Calculated properties

[DFT (LDA)] Mg2PCl in R3m, -1.2% (0001) biaxial strain (remark: doubtful: the gap is so narrow that the bands may be crossed or inverted): computed band gap = 0.03 eV
[DFT-PBEsol] GeSi2 in C2/m, -1.5% biaxial strain in the (001) plane (remark: doubtful: the gap is so narrow that the bands may be inverted): directionally averaged hole effective mass (harmonic mean) = 0.171 mₑ
[HSE06@PBE] SnSi7Ge8 in Cm, (100) in-plane biaxial strain of +2.4%, no out-of-plane cell relaxation: computed band gap = 0.54 eV
[PBE+D3(BJ)] Cd2HgZnS4 in P3m1, +1.6% (0001) biaxial strain: directionally averaged hole effective mass (harmonic mean) = 0.256 mₑ, strain-induced change in total energy = 3.207 meV atom⁻¹, mean in-plane stress σ∥ (positive = tensile) = 1.361 GPa
[DFT-PBEsol] rock salt MgSe, -1.2% (111) biaxial strain (remark: without LO-TO splitting): highest Γ-point phonon frequency = 200 cm⁻¹
[PET-OMAD-S (machine-learned potential)] HfWC2 in P4/mmm: formation energy from the elements = -0.43 eV per atom
[PET-OMat-S+D3(BJ) (machine-learned potential)] In2Al3As5 in I-4m2: mean atomic volume = 24.9 Å³/atom
[SevenNet-l3i5 (machine-learned potential)] Ca2ZrVS6 in P-3m1: elastic tensor component C11 = 62.70 GPa, elastic tensor component C12 = 32.42 GPa, elastic tensor component C13 = 18.23 GPa, elastic tensor component C33 = 91.62 GPa, elastic tensor component C44 = -83.57 GPa
[MACE-MPA-0 (machine-learned potential)] Ga3NAs2 in P3m1, [0001] axis strained uniaxially by +0.5%: strain-induced change in total energy = 0.180 meV atom⁻¹, axial stress under uniaxial loading (tensile positive) = 0.581 GPa
[DFT-r2SCAN] CrB-type VB: theoretical density = 5.703 g/cm^3, mean nearest-neighbour distance = 2.007 angstrom, unit-cell edge length a = 3.033 angstrom, lattice constant b = 8.012 angstrom, lattice parameter c = 2.960 angstrom, average V-site bond length (7 nearest neighbors) = 2.251 angstrom; vs expt.: density = 5.6 g/cm³, a = 3.1, b = 8.17, c = 2.98 Å (diffraction, on the paper's own axes)
[EAM (force field)] FePtPd6 in Cmcm: mean atomic volume = 14.3 Å³/atom
[PET-OMat-S (machine-learned potential)] TaNbC2 in P4/mmm, [110] axis strained uniaxially by -0.75% (remark: without LO-TO splitting): highest Γ-point phonon frequency = 568 cm⁻¹
[DFT-PBEsol] NbHfCN in R3m: density of electronic states g(E) within roughly 0.2 eV on either side of the Fermi level = 0.325 states/eV per atom, average vF = 6.804 10⁵ m/s
[MACE-MPA-0+D3(BJ) (machine-learned potential)] MgTiO3 in C2/m: lowest ω_opt(Γ) (< 0 if imaginary) = 124.5 cm⁻¹
[SCAN] ScGaB2N4 in P-42m: directionally averaged hole effective mass (harmonic mean) = 1.232 mₑ
[RPBE] Zr2Sn2S7Se in P3m1, under 1 GPa: computed smallest valence-to-conduction band gap at the same k-point = 1.086 eV
[DFT-PBE] TiAl3-type VPt3, -3% strain along the [110] axis, no transverse cell relaxation: net magnetization = 0.13 μ_B/atom; vs expt.: unstrained VPt3 (I4/mmm): saturation moment per atom = 0.025 μB (4.2 K, high-field magnetization to 150 kOe)
[PET-OMat-S (machine-learned potential)] PtCoO2 in R-3m, [11-20] axis strained uniaxially by -4.5%: strain-induced change in total energy = 19.47 meV atom⁻¹, axial stress under uniaxial loading (tensile positive) = -13.64 GPa
[revPBE+D3(BJ)] BiCuSeO in P4/nmm, under 8 GPa: computed band gap = 0.52 eV; vs expt.: BiCuSeO (ZrCuSiAs type, P4/nmm) at ambient pressure: band gap = 0.8 eV
[PBE+D3(BJ)] WMoSe4 in Pmmn, +1% uniaxial strain along [010], other dimensions held: mean nearest-neighbour distance = 2.530 angstrom, shortest Mo–X distance (X in the first shell) = 2.529 angstrom, longest Mo–neighbour distance in the first coordination sphere = 2.533 angstrom
[LDA+U] Fe3O4 in F-43m: net magnetization = 1.29 μ_B/atom; vs expt.: Fe3O4 (magnetite, Fd-3m): saturation moment per atom = 0.57 μB (approximate value)
[r2SCAN+SOC] Pt2Mo2SeTe7 in Pm: density of electronic states g(E) within roughly 0.4 eV on either side of the Fermi level = 0.364 states/eV per atom
[DFT (LDA)] Cu3Au-type Pt3In: computed band gap = 0.00 eV; vs expt.: band gap = 0 eV (Cu3Au type, a metal, no gap)
[DFT-r2SCAN] Al4HfZrC5 in R3m: density of electronic states g(E) within roughly 0.4 eV on either side of the Fermi level = 0.145 states/eV per atom